DFT results

1. PbCoMnZr in F4̄3m, #216: PBEsol+DMFT (remark: not the ground state; doubtful: the result may owe much to the strain of another method's geometry) maximum long-time d-shell magnetic moment in the paramagnetic phase 3.061 Bohr magnetons, largest instantaneous d-shell moment m_inst 3.284 Bohr magnetons
2. wurtzite CdS: PBEsol+D3(BJ) bulk modulus 67 GPa; vs observed: bulk modulus 60.7 GPa (greenockite, single crystal, 298 K, adiabatic, constant electric field)
3. hexagonal Gd₂O₃: PBEsol V/N 14 Å³ per atom; vs observed: Gd2O3 (Ia-3): volume 15.70 Å³/atom (diffraction)
4. MoReS₂SeTe in P3m1, #156, 1:1 superlattice: r2SCAN+D3(BJ) electronic DOS in a window of about ±0.4 eV centered on the Fermi energy 0.347 states/eV per atom
5. BaSrCaMg in P4mm, 1 + 1 superlattice: OFR2 V/N 44 Å³ per atom
6. ordered Mo₀.₅W₀.₅Pt₂ in Pmmn, #59, 2:2 superlattice: PBEsol+DMFT maximum long-time d-shell magnetic moment in the paramagnetic phase 0.140 Bohr magnetons, largest instantaneous d-shell moment m_inst 1.790 Bohr magnetons, mass enhancement m*/m 1.047
7. KRbH₂S₂O₆ in P1̄, #2, 2:2 superlattice: LDA electron effective mass 1.37 m₀
8. PtGeSe in P2₁3, #198: r²SCAN V/N 19 Å³ per atom; vs observed: PtGeSe (Pca21): volume 18.24 Å³/atom (diffraction)
9. AuSrAs in P6₃/mmc, #194: PBEsol E_f -0.9 eV atom⁻¹
10. NiAs-type BaO in P6₃/mmc, #194: PBEsol C44 25.02 GPa, ν_H 0.326, aggregate compressional wave velocity V_P 4.256 km/s, speed of sound (shear waves, polycrystal) 2.161 km/s, Debye temperature from elastic constants 266.2 K; vs observed: BaO (rock salt, Fm-3m): Poisson's ratio 0.256 (single crystal, 298 K, Hill average from single-crystal constants, ultrasonic pulse), longitudinal speed of sound 4.528 km/s (296 K, adiabatic, Hill average of single-crystal constants, ultrasonic pulse), transverse speed of sound 2.473 km/s (280 K, adiabatic, Hill average of single-crystal constants, ultrasonic pulse), Debye temperature 297 K (296 K, from elastic constants, Hill average of single-crystal constants)
11. SbInO₃ in R3c, #161: MACE-MPA-0 (machine-learned potential) V/N 16 Å³ per atom
12. Cu₂RbKC₄ in P4/mmm, #123, 2:2 superlattice: PBEsol calculated bandgap energy 1.8 eV
13. Ga₂WNb₂Ta in P4mm, #99, 1:1 superlattice: r²SCAN V/N 17 Å³ per atom
14. Ti4CdAu in Pmmn, 2 + 2 superlattice: PBEsol (remark: doubtful: it relaxed to a cell whose proportions differ from the given one's by over 8%) E_f -0.2 eV atom⁻¹
15. W₃Cr in Immm, #71: OFR2 (remark: doubtful: it includes the strain energy of another functional's geometry) E_f 0.1 eV atom⁻¹
16. TiMgO₃ in Cmcm, #63: SevenNet-0 (machine-learned potential) bulk modulus 156 GPa; vs observed: TiMgO3 (R-3): bulk modulus 161 GPa (single crystal, high-pressure single-crystal X-ray diffraction)
17. AlNbZr in P4/nmm, #129: SCAN V/N 19 Å³ per atom
18. PtFe₂Ta in P4/mmm, #123: r2SCAN+SOC magnetic moment per atom 0.7 μB per atom
19. SnSi3 in I-42d: PBEsol calculated bandgap energy 0.4 eV
20. Pt₂CrV in P4/mmm, #123, 1:1 superlattice: optB86b-vdW V/N 14 Å³ per atom
21. AuAgKFrTe₂ in P3̄m1, #164, 2:2 superlattice: r²SCAN bulk modulus 28 GPa
22. GaMnZrC in P6̄m2, #187: AM05 electronic DOS in a window of about ±0.4 eV centered on the Fermi energy 0.631 states/eV per atom, spin polarization near E_F -22.13 %, largest single-site spin moment (m_max) 1.220 Bohr magnetons
23. LuGe in Cmcm, #63: r²SCAN E_f -0.9 eV atom⁻¹
24. InCuAgSc in F4̄3m, #216: HSE12 bulk modulus 96 GPa
25. Th2CuAgAs2O2 in P-4m2: TPSS electronic DOS in a window of about ±0.4 eV centered on the Fermi energy 0.046 states/eV per atom
26. hexagonal close-packed Ni: SOGGA electronic DOS in a window of about ±0.4 eV centered on the Fermi energy 1.637 states/eV per atom, spin polarization near E_F -71.06 %, largest single-site spin moment (m_max) 0.649 Bohr magnetons; vs observed: Ni (fcc, Fm-3m): ordered moment 0.6 μB (for Ni, 0 K, neutron diffraction)
27. SnCu₂ZrHfSiP₂ in P4̄m2, #115, 2:2 superlattice: r²SCAN E_f -0.6 eV atom⁻¹
28. CuPdTe₂Se₂ in P2/m, #10, 1:1 superlattice: HSE06 calculated bandgap energy 0.0 eV
29. Sn₈CoMnOs₂ in P422, #89, 1:1 superlattice: r²SCAN electronic DOS in a window of about ±0.4 eV centered on the Fermi energy 0.504 states/eV per atom, spin polarization near E_F -29.93 %, largest single-site spin moment (m_max) 3.426 Bohr magnetons
30. Pt5Pb in Cmmm: HSE06 calculated bandgap energy 0.0 eV
31. Ir₃Nb in P6₃/mmc, #194: PET-OMat-S (machine-learned potential) V/N 15 Å³ per atom; vs observed: Ir3Nb (Pm-3m): volume 14.72 Å³/atom (diffraction)
32. NiAs-type AlAs in P6₃/mmc, #194: LAK E_f -0.2 eV atom⁻¹; vs observed: AlAs (F-43m): formation enthalpy -0.603 eV/atom (298 K)